First-principles data

* spinel LiTi2O4: PBE (remark: without LO-TO splitting) highest Γ-point phonon frequency 615 cm^-1; vs experiment: LiTi2O4 (Fd-3m): highest zone-centre phonon = 625.4 cm⁻¹ (film, 294 K, polarised Raman scattering)
* V2C (space group Pbcn): vdW-DF-cx ΔH_f -0.55 eV per atom; vs experiment: V2C (phase not stated): formation enthalpy = -147.5 kJ/mol (298 K)
* LiZnP (space group F-43m), on the r2SCAN structure: r²SCANh calculated smallest direct band-gap energy E_g,dir 2.71 eV
* BaFeF4 (space group Cmc21): r²SCAN+U spin moment per Fe atom 3.42 μB; vs experiment: ordered moment = 4.2 μB (for Fe)
* rhombohedral perovskite LaAlO3: vdW-DF2 incompressibility 170 GPa; vs experiment: bulk modulus = 177 GPa (rhombohedral perovskite, XRD)
* spinel MnFe2O4: r²SCAN+rVV10 spin moment per Mn atom 3.65 μB, spin moment per Fe atom 3.85 μB; vs experiment: ordered moment = 4.6 μB (spinel, powder, for Mn, 4.2 K, mean over tetrahedral A site, about 81% Mn, rest Fe, neutron diffraction), ordered moment = 3.78 μB (spinel, for Fe, 300 K, octahedral B site, neutron diffraction)
* CaZn2P2 (space group P-3m1): HSE06 ΔH_f -0.81 eV per atom
* CeVO4 (space group I41/amd): r²SCAN+D4 ΔH_f -3.29 eV per atom
* tetragonal Na3PS4 (space group P-421c): SCAN (remark: without LO-TO splitting) highest Γ-point phonon frequency 566 cm^-1; vs experiment: highest zone-centre phonon = 570 cm⁻¹ (powder, 100 K, Raman)
* K3Ta2AsS11 (space group Cc), on the r2SCAN structure: HISS calculated smallest direct band-gap energy E_g,dir 3.26 eV; vs experiment: optical gap = 2.21 eV (powder, electronic absorption spectroscopy)
* Os2Si3 (space group Pbcn): AM05 unit-cell parameter a 11.099 Å, lattice parameter b 8.954 Å, c lattice constant 5.560 Å; vs experiment: a = 11.094, b = 8.927, c = 5.551 Å (diffraction, on the paper's own axes)
* 1T-SnSe2 (space group P-3m1): r²SCAN+D4 ΔH_f -0.44 eV per atom; vs experiment: formation enthalpy = -124.7 kJ/mol, or -0.4308 eV/atom (298 K)
* ilmenite NaBiO3 (space group R-3): AM05 unit-cell parameter a 5.614 Å, c lattice constant 16.246 Å; vs experiment: a = 5.567, c = 15.989 Å (neutron powder diffraction)
* GdAgGe (space group P-62m): vdW-DF-cx unit-cell parameter a 7.115 Å, c lattice constant 4.209 Å; vs experiment: a = 7.154, c = 4.237 Å (single crystal, single-crystal X-ray diffraction)
* Ni3B (space group Pnma): revTPSS average volume per atom 9.0 A^3/atom; vs experiment: volume = 9.48 Å³/atom (293 K, diffraction)
* BaB6 (space group Pm-3m), geometry optimized with r2SCAN: HSE06 calculated VBM–CBM gap 0.39 eV
* CuSe3Br (space group Pmna): RPBE, Reuss's bound, as under hydrostatic pressure (remark: it relaxed far from the starting structure) incompressibility 9 GPa
* Cs2CdSn3Se8 (space group P212121), after r2SCAN+rVV10 structural relaxation: G0W0@r²SCAN, plus r²SCAN's shift by spin-orbit coupling calculated VBM–CBM gap 2.39 eV; vs experiment: band gap = 2.16 eV (orthorhombic)
* TaCl3 (space group C2/m): r²SCAN+D4 average volume per atom 23.6 A^3/atom; vs experiment: TaCl3 (Fd-3m): volume = 41.17 Å³/atom (diffraction)
* OsGe2 (space group C2/m): PET-OMATPES (a learned potential that was trained on r²SCAN), at its own relaxed structure and not DFT's average volume per atom 15.7 A^3/atom
* CoSb3 skutterudite: BEEF-vdW (remark: without LO-TO splitting) highest Γ-point phonon frequency 250 cm^-1; vs experiment: highest zone-centre phonon = 275 cm⁻¹ (skutterudite, infrared-active Fu mode, far-infrared reflection)
* orthorhombic NdFeO3: revPBE+D3 ΔH_f -2.34 eV per atom; vs experiment: formation enthalpy = -1360 kJ/mol (compiled experimental thermochemistry)
* ZrSeS (space group P3m1), after r2SCAN+rVV10 structural relaxation: CAM-B3LYP calculated smallest direct band-gap energy E_g,dir 4.58 eV
* K2Si4O9 (space group P63/m): vdW-DF3-opt2 average volume per atom 12.1 A^3/atom; vs experiment: volume = 12.00 Å³/atom (diffraction)